Simulation summary

## tetragonal BaIn3Mg (I-4m2), under 1 GPa
PET-OMAD-S (machine-learned potential) results
volume: 27.8 Å³ per atom

## Al3Sc2In2N7 (I4/mmm), +1.5% biaxial strain in the (001) plane, other dimensions held
DFT (r2SCAN) results
mean distance to the nearest neighbour: 2.054 Å
shortest distance from N to its first shell of neighbours: 1.905 Å
longest distance from N to its first shell of neighbours: 2.429 Å

## CdC2N2S2 (C2/c)
DFT (r2SCAN) results
mean distance from the Cd site to its 4 nearest neighbours: 2.414 Å

## monoclinic As3LiO8 (C2/m)
hybrid DFT (HSE06) results
calculated smallest direct gap: 3.186 eV

## tetragonal Ba2S6SnTi (P4mm), -0.8% biaxial strain parallel to (001)
HSE12s results
calculated band gap: 0.56 eV

## tetragonal tin dioxide (I-42d)
DFT (LDA) results
remark: doubtful: it relaxed to a cell whose proportions differ from the given one's by over 8%
shear modulus (Hill average): 3.59 GPa
Young's modulus (Hill average): 9.51 GPa
elastic constant C11: 36.46 GPa
elastic constant C12: 0.84 GPa
elastic constant C13: 7.35 GPa
measured: SnO2 (P42/mnm): shear modulus = 101 GPa (single crystal, Voigt-Reuss-Hill average of ultrasonic elastic constants), Young's modulus = 262 GPa (single crystal, Voigt-Reuss-Hill average of ultrasonic elastic constants)

## orthorhombic Ca3Mg (Cmcm), +1.5% [001] uniaxial strain, lateral dimensions fixed
DFT (r2SCAN) results
density of states within about 0.2 eV of the Fermi level: 1.111 states/eV per atom
uniaxial stress, positive in tension: 0.445 GPa

## rhombohedral In3Mg2 (R-3m)
TPSS results
density of states within about 0.2 eV of the Fermi level: 0.365 states/eV per atom

## rock-salt SnS (Fm-3m)
hybrid DFT (HSE06) results
volume: 24.3 Å³ per atom
measured: volume = 24.39 Å³/atom (diffraction)

## Zn2SiO4-V (Imma)
DFT (r2SCAN) results
longest distance from Si to its first shell of neighbours: 1.699 Å

## monoclinic Ag2Al3Y2 (C2/m)
hybrid DFT (HSE06) results
calculated band gap: 0.00 eV

## tetragonal IrV2 (I4/mmm)
DFT (r2SCAN) results
density of states within about 0.2 eV of the Fermi level: 1.122 states/eV per atom
mean Fermi velocity: 3.406 10⁵ m/s
shear modulus (Hill average): 97.73 GPa
Young's modulus (Hill average): 260.7 GPa
elastic constant C11: 375.3 GPa
elastic constant C12: 231.7 GPa

## hexagonal AgLaSb (P63/mmc)
hybrid DFT (HSE06) results
shear modulus (Hill average): 38.09 GPa
Young's modulus (Hill average): 95.32 GPa
elastic constant C11: 123.0 GPa
elastic constant C12: 53.74 GPa
elastic constant C13: 38.20 GPa
elastic constant C33: 84.02 GPa

## Sc4ZrFe5 (P4/mmm)
MACE-MPA-0 (machine-learned potential) results
volume: 15.7 Å³ per atom

## rhombohedral boron monoselenide (R-3m), under 1 GPa
r²SCAN+D3(BJ) results
hole mass (harmonic mean over directions): 0.503 m_e

## Rh2O3(II)-type ferric oxide, +1% axial strain in the [100] direction
DFT (r2SCAN) results
net magnetic moment: 2.00 μB per atom
measured: unstrained Fe2O3 (γ, Fd-3m): saturation moment per atom = 0.46 μB (extrapolated to 0 K)

## tetragonal Al2BaMn2 (I4/mmm), cell parameters taken from BaMn2Sn2
optB86b-vdW results
density of states within about 0.2 eV of the Fermi level: 1.497 states/eV per atom
largest spin moment on one atom: 3.546 μB

## tetragonal AsIn3Sb2 (I4/mmm), +1.6% axial strain in the [110] direction
DFT (r2SCAN) results
density of states within about 0.2 eV of the Fermi level: 0.555 states/eV per atom
energy relative to the unstrained cell: 2.211 meV/atom
uniaxial stress, positive in tension: 1.653 GPa

## K4NiO4 (C2/m), spins ferromagnetic
DFT (r2SCAN) results
net magnetic moment: 0.22 μB per atom

## Pb2Zn2SeTe3 (P-4m2)
GW (G0W0 from r²SCAN) results
calculated band gap: 0.54 eV

## trigonal F6LiNaV (P312)
DFT (r2SCAN) results
density of states within about 0.2 eV of the Fermi level: 0.855 states/eV per atom
spin polarisation near the Fermi level: 100 %
largest spin moment on one atom: 1.016 μB

## rhombohedral GaMnRhRu (R3m)
DFT (r2SCAN) results
density of states within about 0.4 eV of the Fermi level: 0.507 states/eV per atom
largest spin moment on one atom: 3.618 μB

## rhombohedral Br2CsI4Rb (R-3m)
DFT (LDA) results
bulk modulus: 20 GPa

## In4SnSb2Se (Aem2)
PET-OMAD-S (machine-learned potential) results
bulk modulus: 40 GPa